{"compound": "Fe3Al2Si", "space_group": "P-3m1", "method": "r²SCAN", "theoretical VBM–CBM gap [eV]": 0.0}
{"compound": "Hf3Nb5Ru4", "space_group": "I4/mmm", "system": "+1% uniaxial strain along [001]", "method": "GGA-PBEsol", "average DOS within approximately ±0.4 eV of the Fermi level [states/eV per atom]": 0.817, "elastic strain energy [meV atom⁻¹]": 0.749, "applied uniaxial stress (σ > 0 for tension) [GPa]": 1.368}
{"compound": "tetragonal Rb2TeO2F4", "space_group": "I4/m, No. 87", "system": "under uniaxial strain of -1.6% in the [001] direction", "method": "GGA-PBEsol", "volume per atom [A^3/atom]": 19}
{"compound": "trigonal BaAl2SiSn", "space_group": "P3m1, No. 156", "method": "N12", "volume per atom [A^3/atom]": 26}
{"compound": "monoclinic GaAt3", "space_group": "C2/m, No. 12", "method": "r2SCAN+D3(BJ)", "formation enthalpy [eV atom⁻¹]": -0.6}
{"compound": "trigonal AgScS2", "space_group": "P3m1, No. 156", "method": "DFT-LDA", "remark": "without LO-TO splitting", "highest optical phonon frequency at Γ [cm-1]": 366}
{"compound": "tetragonal MoPt", "space_group": "P4/nmm, No. 129", "method": "HSEsol", "theoretical VBM–CBM gap [eV]": 0.0}
{"compound": "tetragonal MgAg2SnSe4", "space_group": "P-42m, No. 111", "method": "WC", "average DOS within approximately ±0.2 eV of the Fermi level [states/eV per atom]": 0.089}
{"compound": "orthorhombic Ti2ZnN", "space_group": "Cmcm, No. 63", "method": "WC", "volume per atom [A^3/atom]": 12}
{"compound": "tetragonal K2InH5", "space_group": "P4/mmm, No. 123", "method": "HSE", "theoretical VBM–CBM gap [eV]": 2.2}
{"compound": "rhombohedral Si5CGe4", "space_group": "R3m, No. 160", "system": "under uniaxial strain of -3% in the [0001] direction", "method": "r²SCAN", "cell parameter a [Å]": 3.798, "unit-cell parameter c [Å]": 44.98, "mass density [g/cc]": 3.928, "average nearest-neighbor distance ⟨dNN⟩ [Å]": 2.235, "shortest Ge–neighbor distance in the first coordination shell [Å]": 2.332, "distance from Ge to its farthest first-shell neighbor [Å]": 2.347}
{"compound": "tetragonal Cu3Ge", "space_group": "P4/mmm, No. 123", "system": "at the lattice parameters of Pd3Ge", "method": "GGA-PBEsol", "theoretical VBM–CBM gap [eV]": 0.0}
{"compound": "monoclinic SnGe3O8", "space_group": "P2/m, No. 10", "method": "GGA-PBEsol", "lowest zone-center optical phonon frequency (negative if imaginary) [cm-1]": 131.6, "average lattice thermal conductivity at room temperature [W/m·K]": 26.05, "directionally averaged lattice thermal conductivity at room temperature without isotope scattering [W/m·K]": 27.06}
{"compound": "triclinic LiS8", "space_group": "P-1, No. 2", "system": "under 3 GPa pressure", "method": "HSE06+D3(BJ)", "remark": "without LO-TO splitting", "highest optical phonon frequency at Γ [cm-1]": 751}
{"compound": "Sr5Se4Te", "space_group": "I4/m", "method": "r2SCAN+D4", "direction-averaged optical dielectric constant": 4.833, "n_avg (long-wavelength limit, mean over directions)": 2.198, "optical birefringence (extraordinary minus ordinary)": 0.000}
{"compound": "tetragonal YZrInAl", "space_group": "P4mm, No. 99", "method": "r²SCAN", "volume per atom [A^3/atom]": 23}
{"compound": "triclinic AgZnInTe2Se", "space_group": "P1, No. 1", "method": "HISS", "formation energy referenced to the Cm phases of AgZnInTe3 and AgZnInSe3 [meV atom⁻¹]": 7.845}
{"compound": "monoclinic In2TeSe", "space_group": "Cm, No. 8", "method": "MACE-MPA-0+D3(BJ) (machine-learned potential)", "remark": "doubtful: it relaxed to a cell whose proportions differ from the given one's by over 8%; without LO-TO splitting", "highest optical phonon frequency at Γ [cm-1]": 189}
{"compound": "cubic Ni4SnSiO8", "space_group": "F-43m, No. 216", "system": "under 4 GPa pressure", "method": "PBEsol+DMFT", "largest persistent d-electron local moment in the paramagnet [μB]": 1.872, "largest instantaneous d-shell moment m_inst [μB]": 1.906}
{"compound": "tetragonal FePd", "space_group": "I4_1/amd, No. 141", "system": "+0.5% (001) biaxial strain", "method": "GGA-PBEsol", "volume per atom [A^3/atom]": 13}
{"compound": "orthorhombic ScHf4Ti", "space_group": "Amm2, No. 38", "method": "HSE", "compression modulus [GPa]": 101}
{"compound": "C", "space_group": "Fd-3m", "system": "-1% uniaxial strain along [110]", "method": "GFN1-xTB (tight binding)", "volume per atom [A^3/atom]": 6, "lab value": "unstrained C (Fd-3m): volume 5.67 Å³/atom (303 K, diffraction)"}
{"compound": "Cu2ZnPbSe4", "space_group": "I-4", "method": "DFT-LDA", "average DOS within approximately ±0.2 eV of the Fermi level [states/eV per atom]": 0.296}
{"compound": "TaNbRu3Co3", "space_group": "P4mm", "method": "TM", "formation enthalpy [eV atom⁻¹]": -0.1}
{"compound": "trigonal Zr2C", "space_group": "P-3m1, No. 164", "method": "OFR2", "volume per atom [A^3/atom]": 17}
{"compound": "orthorhombic Sc3GaN4", "space_group": "Pmmm, No. 47", "system": "+2.4% (010) biaxial strain", "method": "PBEsol0", "theoretical minimum direct band gap [eV]": 2.173}
{"compound": "monoclinic BaSrSn2S4", "space_group": "P2/m, No. 10", "method": "GGA-PBEsol", "remark": "doubtful", "direction-averaged optical dielectric constant": 8.414, "n_avg (long-wavelength limit, mean over directions)": 2.901}
{"compound": "TlSe-type InGaTe2", "space_group": "I4/mcm, No. 140", "system": "-1% (110) biaxial strain", "method": "r²SCAN", "remark": "without LO-TO splitting", "highest optical phonon frequency at Γ [cm-1]": 228}
{"compound": "Nb6Pt3CuNi2", "space_group": "C2/m", "system": "at 10 GPa", "method": "HSE", "average DOS within approximately ±0.4 eV of the Fermi level [states/eV per atom]": 0.465}
{"compound": "monoclinic Mg3HfTi2N6", "space_group": "C2/m, No. 12", "method": "GGA-PBEsol", "remark": "doubtful", "direction-averaged optical dielectric constant": 10.57, "n_avg (long-wavelength limit, mean over directions)": 3.252}
{"compound": "tetragonal TiCu2Pd", "space_group": "P4/mmm, No. 123", "method": "r2SCAN+rVV10", "remark": "doubtful: the cell and its end members may not have kept one structure", "formation energy referenced to the Pm-3m phases of TiPd3 and TiCu3 [meV atom⁻¹]": 8.282}
{"compound": "tetragonal MgIn2GeN4", "space_group": "I-42m, No. 121", "method": "GGA-PBEsol", "directional harmonic mean hole mass ⟨1/mh*⟩⁻¹ [m_0]": 0.275, "Voigt–Reuss–Hill shear modulus [GPa]": 64.99, "modulus of elasticity (Hill average) [GPa]": 169.3, "single-crystal elastic constant C11 [GPa]": 202.0, "single-crystal elastic constant C12 [GPa]": 110.4}